DFT results

Calculations on orthorhombic Al8CaLa (space group Cmmm) with r2SCAN meta-GGA (remark: doubtful: it includes the strain energy of another functional's geometry) yield an E_f of -0.30 eV/atom. Calculations on MnGe4Se2Te3 (space group I4mm) with PET-OMat-S (machine-learned potential) yield an E_f of -0.12 eV/atom. Calculations on rhombohedral CSiSn2 (space group R3m) with GGA-PBE yield an E_f of 0.56 eV/atom. Calculations on zincblende NSc with GGA-PBE yield an E_f of -1.63 eV/atom. In the lab, NSc (Fm-3m) shows a formation enthalpy of -67.5 kcal/mol, or -1.46 eV/atom. With DFT-LDA, we obtain for orthorhombic Na2Se2Zn (space group Ibam) (remark: doubtful: it includes the strain energy of another functional's geometry) an E_f of -0.91 eV/atom. With GGA-PBE, we obtain for tetragonal O4RuV (space group P-42_1m) an E_f of -1.74 eV/atom. Calculations on RuV2WO10 (space group Pmn21) with GGA-PBEsol (remark: doubtful: it includes the strain energy of another functional's geometry) yield an E_f of -1.88 eV/atom. With MACE-MPA-0+D3(BJ) (machine-learned potential), we obtain for orthorhombic BiKS2 (space group Imma) an E_f of -0.83 eV/atom. Calculations on cubic Ca3GeS (space group Pm-3m) with AM05 yield an E_f of -1.01 eV/atom. Calculations on trigonal Al4BN6Y (space group P3m1) with SevenNet-0 (machine-learned potential) yield an E_f of -1.09 eV/atom. With PET-OMat-S (machine-learned potential), we obtain for Au9In2Sn (space group P-3m1) an E_f of -0.08 eV/atom. With optB88-vdW, we obtain for trigonal MoSeTe (space group P3m1) (remark: doubtful: it includes the strain energy of another functional's geometry) an E_f of -0.37 eV/atom. Calculations on Sr2SnTiO6 (space group I4/m) with GGA-PBE yield an E_f of -2.61 eV/atom. With PET-OMat-S (machine-learned potential), we obtain for tetragonal CoGa2Te4 (space group P-42m) an E_f of -0.18 eV/atom. With SCAN, we obtain for monoclinic Ge2N4Si (space group Cc) (remark: doubtful: it includes the strain energy of another functional's geometry) an E_f of -0.46 eV/atom. With GGA-PBE, we obtain for tetragonal AlC2Ti (space group P4/mmm) an E_f of -0.10 eV/atom. With SevenNet-0+D3(BJ) (machine-learned potential), we obtain for monoclinic Cl8HfZr (space group P2) an E_f of -1.99 eV/atom. Calculations on trigonal In3Ni2 (space group P-3m1) with SCAN yield an E_f of -0.23 eV/atom. As measured, it has a formation enthalpy of -103.6 kJ/mol (298.15 K, experimental value quoted from Schmid). Calculations on orthorhombic CoFe2Pt (space group Immm) with DFT-LDA (remark: doubtful: it includes the strain energy of another functional's geometry) yield an E_f of 0.10 eV/atom. Calculations on hexagonal CLa5Pb3 (space group P6_3/mcm) with GGA-PBEsol yield an E_f of -0.53 eV/atom. With GGA-PBEsol, we obtain for KCuWCl6 (space group F-43m) an E_f of -0.77 eV/atom. Calculations on Zn2SSe (space group P-4m2) with r2SCAN meta-GGA yield an E_f of -0.91 eV/atom. With r2SCAN meta-GGA, we obtain for tetragonal AsBaClSr (space group P4/mmm) an E_f of -1.94 eV/atom. Calculations on InBi (space group Immm) with PET-OMat-S (machine-learned potential) yield an E_f of 0.03 eV/atom. With MS2, we obtain for rocksalt HgSe (space group Fm-3m) (remark: doubtful: it includes the strain energy of another functional's geometry) an E_f of -0.06 eV/atom. When HgSe (F-43m) is measured, the formation enthalpy is -10.35 kcal/mol (298 K). Calculations on BAlAsSb (space group R3m) with DFT-LDA (remark: doubtful: it includes the strain energy of another functional's geometry) yield an E_f of 0.06 eV/atom. Calculations on rhombohedral AlInSe3 (space group R-3c) with GGA-PBEsol yield an E_f of -0.53 eV/atom. With DFT-LDA, we obtain for rhombohedral Al2B3P5 (space group R3m) (remark: doubtful: it includes the strain energy of another functional's geometry) an E_f of -0.28 eV/atom. Calculations on tetragonal Al2HfO6Pb (space group I-42m) with WC (remark: doubtful: it includes the strain energy of another functional's geometry) yield an E_f of -2.70 eV/atom. With r2SCAN meta-GGA, we obtain for hexagonal Cu2OSe (space group P-6m2) (remark: doubtful: it includes the strain energy of another functional's geometry) an E_f of -0.14 eV/atom. With GGA-PBEsol, we obtain for tetragonal AlCoPtTi (space group P4mm) an E_f of -0.71 eV/atom. With AM05, we obtain for tetragonal RuSi2 (space group I4/mmm) (remark: doubtful: it includes the strain energy of another functional's geometry) an E_f of -0.37 eV/atom. In the lab, RuSi2 (phase not stated) shows a formation enthalpy of -16 kcal/mol (298 K).